First-principles data

[r2SCAN+rVV10] AgAsSe2 (R-3m): atomic volume = 21.1 Å³ per atom; vs measured: volume = 22.54 Å³/atom (diffraction)
[DFT-PBEsol] RbOs2O6 (Fd-3m): P-wave velocity = 5.95 km/s, vT = 3.46 km/s, Debye temperature θD = 469 K; vs measured: Debye temperature = 230 K (beta-pyrochlore, powder, 1 K, calorimetric, specific heat)
[vdW-DF2] AlB2-type YB2: atomic volume = 12.5 Å³ per atom; vs measured: volume = 11.98 Å³/atom (diffraction)
[revTPSS] cerium copper silicide (CeCu2Si2) (I4/mmm): shear modulus (isotropic average) = 83.5 GPa, isotropic Young's modulus = 207 GPa, Poisson coefficient ν in the isotropic approximation = 0.238, stiffness matrix element C11 = 237 GPa, stiffness matrix element C12 = 58.7 GPa, stiffness matrix element C13 = 95.8 GPa
[G₀W₀@HSE06] zinc-blende GaP (F-43m), on the r2SCAN structure: calculated electronic band gap = 2.55 eV; vs measured: band gap = 2.24 eV (300 K)
[AM05] orthopyroxene-type MnGeO3: lattice constant a = 5.464 Å, unit-cell parameter b = 19.271 Å, lattice parameter c = 9.310 Å; vs measured: a = 5.477, b = 19.267, c = 9.248 Å (diffraction, on the paper's own axes)
[optB86b-vdW] orthorhombic ZnSiN2: lattice constant a = 5.257 Å, unit-cell parameter b = 6.272 Å, lattice parameter c = 5.050 Å; vs measured: a = 5.246, b = 6.28, c = 5.022 Å (powder XRD, on the paper's own axes)
[hybrid DFT (HSE06)] PbVO2(SeO3)F (Pbca): lattice constant a = 8.230 Å, unit-cell parameter b = 13.148 Å, lattice parameter c = 9.935 Å; vs measured: a = 8.147, b = 13.026, c = 9.812 Å (293 K, diffraction, on the paper's own axes)
[optB88-vdW] barium gadolinium indium selenide (Ba2GdInSe5) (Cmc2_1): atomic volume = 30.3 Å³ per atom; vs measured: volume = 29.57 Å³/atom (153 K, diffraction)
[B3LYP] double perovskite Ba2MgWO6 (Fm-3m), on the r2SCAN structure: calculated electronic band gap = 4.70 eV
[DFT-PBEsol] rhodium silicide (Rh2Si) (Pnma): atomic volume = 12.9 Å³ per atom
[revPBE+D3] α-BeH2: K0 = 31 GPa
[HSE06+D3] stannite-type Cu2ZnGeSe4: atomic volume = 21.1 Å³ per atom; vs measured: volume = 21.73 Å³/atom (diffraction)
[PBE0] Tl3AsSe3 (R3m), on the r2SCAN+rVV10 structure: calculated electronic band gap = 1.62 eV; vs measured: band gap = 1.3 eV
[DFT (LDA)] Lu5Si3 (P63/mcm): atomic volume = 20.9 Å³ per atom; vs measured: volume = 22.35 Å³/atom (diffraction)
[DFT (r2SCAN)] FeOCl (Pmmn) (remark: in its own antiferromagnetic order): net spin moment = 0.00 Bohr magnetons per atom
[RPBE] 1T-NiTe2 (P-3m1): atomic volume = 24.5 Å³ per atom; vs measured: volume = 22.94 Å³/atom (diffraction)
[BEEF-vdW] calomel (HgCl): ΔHf = -0.58 eV per atom; vs measured: formation enthalpy = -265 kJ/mol for Hg2Cl2 (298 K)
[hybrid DFT (HSE06)] zinc-blende InP (F-43m): atomic volume = 25.7 Å³ per atom; vs measured: volume = 25.27 Å³/atom (diffraction)
[r2SCANh] chalcopyrite AgAlSe2, on the r2SCAN structure: calculated minimum direct band gap = 2.38 eV; vs measured: band gap = 2.7 eV (powder, diffuse reflectance)
[hybrid DFT (HSE06)] VOCl (Pmmn): atomic volume = 18.5 Å³ per atom; vs measured: volume = 16.44 Å³/atom (diffraction)
[r2SCAN+D4] rock-salt SnTe: lattice constant a = 6.339 Å; vs measured: a = 6.298 Å (cubic)
[PBE+D3] zinc-blende HgTe: stiffness matrix element C33 = 48.6 GPa, stiffness matrix element C44 = 18.7 GPa, stiffness matrix element C66 = 18.7 GPa; vs measured: C44 = 21.1 GPa (zinc blende, 300 K)
[LAK] SbSBr (Pnma), on the r2SCAN+rVV10 structure: calculated minimum direct band gap = 2.34 eV; vs measured: band gap = 2.22 eV
[DFT (r2SCAN)] anosovite-type Ta3N5 (remark: the highest of several in any direction): wavenumber of the LO mode at the zone centre = 962 cm⁻¹
[r2SCANh] CaBi2 (Cmcm): Debye temperature θD = 155 K; vs measured: Debye temperature = 157 K (orthorhombic ZrSi2 type, single crystal, calorimetric, low-temperature specific heat in 500 Oe)
[BLYP] iridarsenite (IrAs2): atomic volume = 19.1 Å³ per atom; vs measured: volume = 17.34 Å³/atom (diffraction)
[HSEsol] orthorhombic Cr3C2: stiffness matrix element C33 = 430 GPa, stiffness matrix element C44 = 210 GPa, stiffness matrix element C66 = 226 GPa
[SCAN] paraelectric SbSI (Pnma): ΔHf = -0.31 eV per atom; vs measured: SbSI (phase not stated): formation enthalpy = -25.4 kcal/mol (vapour pressure measurement)
[DFT-PBEsol] Li2Pt3B (P4332): atomic volume = 12.8 Å³ per atom; vs measured: volume = 12.84 Å³/atom (diffraction)
[DFT (r2SCAN)] barium gadolinium indium telluride (Ba2GdInTe5) (Cmc2_1): lattice constant a = 4.584 Å, unit-cell parameter b = 20.522 Å; vs measured: a = 4.501 Å (153 K, X-ray diffraction, on the paper's own axes)
[hybrid DFT (HSE06)] marokite (CaMn2O4): Mn spin moment = 3.27 μB; vs measured: ordered moment = 3.6 μB (orthorhombic, for Mn, 4.2 K)